Computed values

With r2SCAN+rVV10 with HSE06 band edges, we obtain for In on Ge's site in α-GeTe [R3m] (in the growth that favours it most) (remark: further charges may be stable) a defect formation energy E^f for a mid-gap Fermi level of 0.58 eV.
Calculations on Cl substituting for S (ClS) in Hf2S6Ti [C2/m] (site 4i at 0.37 0 0.98) with r2SCAN+rVV10 with HSE06 band edges (remark: further charges may be stable) yield a (0/+1) thermodynamic transition level above the valence band edge of 1.04 eV and a (0/+1) thermodynamic transition level below the conduction band edge of 0.27 eV.
Calculations on F on O's site in α-TeO2 [P41212] with r2SCAN with HSE06 band edges yield a zero-phonon line (ZPL) for hole capture at q = -1 of 2.61 eV, a reorganization energy for hole capture by the q = -1 defect of 0.89 eV, an average vibrational quantum for hole capture by a center of charge -1 of 49 meV, a lower limit of the Huang-Rhys parameter for hole capture at q = -1 of 18.3, a classical barrier height Eb for nonradiative h⁺ capture at q = -1 of 0.82 eV and a vertical emission energy for radiative hole capture by the -1 state of 1.72 eV.
Calculations on N on Ge's site in Ca2Mg2GeSi [P4mm] (in the growth that favours it most) with r2SCAN with HSE06 band edges yield a defect formation energy E^f for a mid-gap Fermi level of 1.66 eV.
With DFT-r2SCAN, we obtain for the (01-12) surface of ZnPdF6 [R-3] (ending in F over 2 F, from the bulk band edges) an electron affinity (EA) of 7.5 eV.
Calculations on an In vacancy (VIn) in AgGeInTe4 [I-4] with r2SCAN+rVV10 with HSE06 band edges (remark: further charges may be stable) yield a PL band width W(300 K) for hole capture by the -2 state of 0.34 eV.
Calculations on a F–N defect pair (FO–NO) in zircon (ZrSiO4) with DFT-r2SCAN (remark: F_O–N_O(+5) may not be converged; the host may rearrange around F_O–N_O(+5)) yield a (+2/+5) thermodynamic transition level above the valence band edge of -0.01 eV.
With DFT-r2SCAN, we obtain for a (102)-oriented surface of La2MoO6 [I-42m] (top layer O (out of LaO), then La (out of LaO) and O, from the bulk band edges) an electron affinity (EA) of 2.5 eV.
Calculations on a (100)-oriented surface of CoO4Sb2 [P4_2/m] (top layer SbO2, then Sb (out of Sb2O2) and O, from the bulk band edges) with r2SCAN+U yield an electron affinity (EA) of 4.2 eV.
Calculations on the H interstitial (H_i) in BaO7Pr2Sc2 [P4_2/mnm] (in the growth that favours it most) with r2SCAN with HSE06 band edges (remark: further charges may be stable) yield a ΔEf(q = +1) with the Fermi energy at the VBM of -1.85 eV and a ΔEf(q = -1) with the Fermi energy at the VBM of 4.54 eV.
With DFT-HSE06, we obtain for B on N's site next to C on N's site in h-BN [P63/mmc] a (0/+1) thermodynamic transition level above the valence band edge of 1.93 eV, a (0/+1) thermodynamic transition level below the conduction band edge of 3.63 eV, a (−1/0) thermodynamic transition level above the valence band edge of 3.03 eV, a (−1/0) thermodynamic transition level below the conduction band edge of 2.52 eV, a (−2/−1) thermodynamic transition level above the valence band edge of 4.66 eV and a (−2/−1) thermodynamic transition level below the conduction band edge of 0.90 eV.
Calculations on a vanadium self-interstitial in scandium vanadate [Cmcm] with DD-RSH-CAM yield a (+3/+4) thermodynamic transition level above the valence band edge of 2.30 eV, a (+3/+4) thermodynamic transition level below the conduction band edge of 3.96 eV, a (+2/+3) thermodynamic transition level above the valence band edge of 2.99 eV, a (+2/+3) thermodynamic transition level below the conduction band edge of 3.27 eV, a (0/+2) thermodynamic transition level above the valence band edge of 3.55 eV and a (0/+2) thermodynamic transition level below the conduction band edge of 2.70 eV.
Calculations on Mg substituting for Cu (MgCu) in CdCuGaS3 [Cm] (in the growth that favours it most) with r2SCAN with HSE06 band edges yield a defect formation energy E^f for a mid-gap Fermi level of 0.13 eV.
With DFT-r2SCAN, we obtain for the (10-10) surface of Zr3Cu4Ge2 [P-62m] (ending in Zr over Ge) an E_vac − EF of 3.4 eV.
Calculations on a self-trapped hole in β-InSe [P63/mmc] with r2SCAN+rVV10 (remark: no self-trapped carrier was found) yield a self-trapping energy of 0.00 eV.
With r2SCAN with HSE06 band edges, we obtain for a Zn vacancy (VZn) in ordered ZnTe0.2Se0.8 [I-4m2] (site 4e at 0 0 0.19) (remark: further charges may be stable) an emission linewidth at 300 K for electron capture by the -1 charge state of 0.27 eV.
With r2SCAN with HSE06 band edges, we obtain for an O vacancy (VO) in rhombohedral alite (tricalcium silicate) (site 3a at 0 0 0.94, in the growth that favours it most) (remark: further charges may be stable; The perfect crystal gains by a distortion that a defect or a carrier set off in another calculation, so it is probably unstable at 0 K, and these numbers are for the undistorted form) a ΔEf(q = +2) with the Fermi energy at the VBM of -6.39 eV, a ΔEf(q = +1) with the Fermi energy at the VBM of -2.84 eV and a ΔEf(q = 0) with the Fermi energy at the VBM of 1.51 eV.
With DFT-r2SCAN, we obtain for Ag2O3 [Fdd2] a V/N of 13 Å^3/atom. Measurements on it find a volume of 12.36 Å³/atom (diffraction).
Calculations on a (110)-oriented surface of antifluorite magnesium germanide [Fm-3m] (top layer Mg2Ge, then Mg2Ge, from the bulk band edges) with DFT-HSE06 yield an E_vac − E_VBM of 4.1 eV.
Calculations on a S vacancy (VS) in CuNbS3 [Pnma] (site 4c at 0.42 0.25 0.67, in the growth that favours it most) with r2SCAN with HSE06 band edges (remark: further charges may be stable) yield a defect formation energy E^f for a mid-gap Fermi level of 1.12 eV.
Calculations on F substituting for O (FO) in Bi2O6Sr [P-31m] (in equilibrium with the phases into which the crystal would decompose) with r2SCAN with HSE06 band edges (remark: further charges may be stable) yield a defect formation energy E^f for a mid-gap Fermi level of 0.20 eV.
Calculations on a (10-1)-oriented surface of La3Mo2O10 [P1] (top layer O, then O and O and, on the other side, top layer O, then 2 O) with r2SCAN+U yield an avg. surface energy γs of 0.58 J m⁻² and a tensile surface stress averaged over both faces and all in-plane directions of 1.6 N/m.
With DFT-HSE06, we obtain for Li on Cd's site in MgCdO2 [Cm] (site 2a at 0.75 0 0.23) (remark: further charges may be stable) a (−1/+1) thermodynamic transition level above the valence band edge of 0.66 eV and a (−1/+1) thermodynamic transition level below the conduction band edge of 1.76 eV.
With r2SCAN+rVV10 with HSE06 band edges, we obtain for Mn substituting for Si (MnSi) in SSeSi [C2/m] a (−1/0) thermodynamic transition level above the valence band edge of 1.44 eV, a (−1/0) thermodynamic transition level below the conduction band edge of 1.70 eV, a (−2/−1) thermodynamic transition level above the valence band edge of 2.62 eV and a (−2/−1) thermodynamic transition level below the conduction band edge of 0.52 eV.
Calculations on a (0001)-oriented surface of Be5Zr [P6/mmm] (top layer ZrBe2, then 3 Be and, on the other side, top layer 3 Be, then ZrBe2) with DFT-r2SCAN yield an avg. surface energy γs of 2.62 J m⁻² and a tensile surface stress averaged over both faces and all in-plane directions of 0.9 N/m.
Calculations on a (211)-oriented surface of As2Mg [I4_122] (top layer a half layer of As, then Mg, from the bulk band edges) with DFT-r2SCAN yield an E_vac − E_VBM of 5.5 eV.
With r2SCAN+rVV10 with HSE06 band edges, we obtain for a Sr self-interstitial (Sr_i) in AlSb3Sr3 [Cmce] (in the growth that favours it most) (remark: further charges may be stable) a defect formation energy E^f for a mid-gap Fermi level of 2.75 eV.
With DFT-r2SCAN, we obtain for a (001)-oriented surface of Au2Si2Tb [I4/mmm] (top layer a half layer of Au, then Si) an E_vac − EF of 4.4 eV.
Calculations on a Ga vacancy (VGa) in AgGaMg2S4 [I-42m] with r2SCAN with HSE06 band edges (remark: further charges may be stable) yield a zero-phonon line energy E_ZPL for capture of an electron by the defect with charge 0 of 1.70 eV, a relaxation energy for electron capture in charge state 0 of 0.26 eV, a mean phonon energy Eph for capture of an electron by the 0 charge state of 37 meV, a lower-bound estimate of the Huang–Rhys parameter S for electron trapping in charge state 0 of 7.0, a classical barrier for nonradiative electron capture in the 0 charge state of 2.04 eV and an emission maximum assuming radiative electron capture by a center of charge 0 of 1.45 eV.
Calculations on a (010)-oriented surface of Ag3S2Se2V [Cmm2] (top layer a half layer of Ag, then S) with r2SCAN+rVV10 yield a shift of the outer Ag atoms toward the vacuum, relative to the slab midplane of -3.87 Å.
With DFT-r2SCAN, we obtain for the (001) surface of V2CrGe [P42/mmc] (ending in half a plane of Cr over V2Ge) a surface energy γ of 2.3 J m⁻².
With r2SCAN+rVV10, we obtain for AgClITl [P3m1] a hull distance of 62 meV atom⁻¹, a crystal binding energy relative to isolated atoms of 2.75 eV/atom, a density of 5.74 g/cm³ and a DFT+SOC formation energy of -0.630 eV/atom.